1. CoFeLa2O6 in C2/m: DFT-PBEsol (remark: doubtful) ΔE vs. P-1 order 13.99 meV per atom
2. B2 IK, under biaxial strain of +0.8% in the (110) plane: GW (G0W0 from LDA) calculated electronic band gap 5.19 eV [measured: unstrained IK (rocksalt, Fm-3m): band gap 6.2 eV]
3. O8Ti3Zr in P2/m: GW (G0W0 from PBE) calculated electronic band gap 3.39 eV
4. As5GaSr6 in P63/mcm: optB88-vdW electron effective mass 0.30 m_0
5. AlCoCu in Imma: WC D(E) averaged from about 0.2 eV below to about 0.2 eV above E_F 0.574 states/eV per atom, degree of spin polarisation around E_F -27.35 %, maximum local spin moment 0.950 μ_B
6. Al4As6GaIn in C222, +2.4% biaxial strain in (001), no Poisson relaxation: DFT (r2SCAN) calculated electronic band gap 1.34 eV
7. Ba2CaO9Ti3 in Cmm2: DFT-PBEsol formation energy from the elements -3.22 eV per atom
8. Co5Ge2Si3 in P4/mmm, under biaxial strain of +1% in the (001) plane: DFT-PBE magnetization M 0.31 μB per atom
9. HfNbSi4W2 in Pmm2: DFT-PBEsol cell volume per atom 15.6 Å^3/atom
10. Al2Ga2PAs3 in Pm: PET-OMat-S (machine-learned potential) (remark: without LO-TO splitting) ω_max(Γ) 402 cm^-1
11. CdSSeZn in Pm, -2% uniaxial strain parallel to [010]: DFT-PBEsol calculated electronic band gap 0.73 eV [measured: Cd0.5Zn0.5S0.5Se0.5 (wurtzite, P63mc): band gap 2.45 eV (film, 300 K, optical transmission)]
12. F4HgMg in Cmmm, under biaxial strain of -1.6% in the (100) plane: DFT-PBE static dielectric constant 9.1
13. Se7Te2 in P1, at a pressure of 2 GPa: PBE+D3 (remark: doubtful: the gap is so narrow that the bands may be crossed or inverted) calculated electronic band gap 0.07 eV
14. BInSb2 in P-4m2, [001] axis strained by +3%, remaining dimensions unchanged: DFT-PBEsol (remark: doubtful) D(E) averaged from about 0.2 eV below to about 0.2 eV above E_F 0.169 states/eV per atom
15. Cu7Al in P2/m: DFT-PBEsol (remark: doubtful: it includes the strain energy of another functional's geometry) formation energy from the elements -0.06 eV per atom
16. B2 ClCs: DFT-PBE (remark: without LO-TO splitting) ω_max(Γ) 74 cm^-1 [measured: ClCs (Pm-3m): highest zone-centre phonon 101 cm⁻¹ (film, far-infrared transmission)]
17. CuSbS2O8 in Pm, -2.4% biaxial strain in the (001) plane, other dimensions held: DFT-PBEsol strain energy 7.089 meV per atom, direction-averaged in-plane stress σ_ip (positive for tension) -3.261 GPa
18. Ge3N4 in I-43d: DFT-PBE (remark: doubtful: it includes the strain energy of another functional's geometry) formation energy from the elements 0.00 eV per atom [measured: Ge3N4 (phase not stated): formation enthalpy -65.3 kJ/mol (298 K)]
19. As2Ga2InP in Imm2: HSE06@PBE calculated smallest direct gap 1.230 eV
20. Hf4SiZn in I422, -2% uniaxial strain parallel to [110]: DFT-PBE cell volume per atom 19.0 Å^3/atom
21. As3In4Sb in P-43m: SevenNet-l3i5 (machine-learned potential) formation energy from the elements -0.20 eV per atom
22. LaScTa2O8 in Cm, +2% biaxial strain in the (001) plane: DFT-PBEsol longest La–neighbour distance in the first coordination sphere 2.697 Å, (001) out-of-plane strain -1.044 %
23. Al3AsP2 in Imm2, using the Ga3P2As cell parameters: DFT-PBEsol K_0 88 GPa
24. Ge2PbSi in P-4m2, P222-ordered: DFT-PBEsol D(E) averaged from about 0.4 eV below to about 0.4 eV above E_F 0.136 states/eV per atom, ΔE vs. P-4m2 order 0.000 meV per atom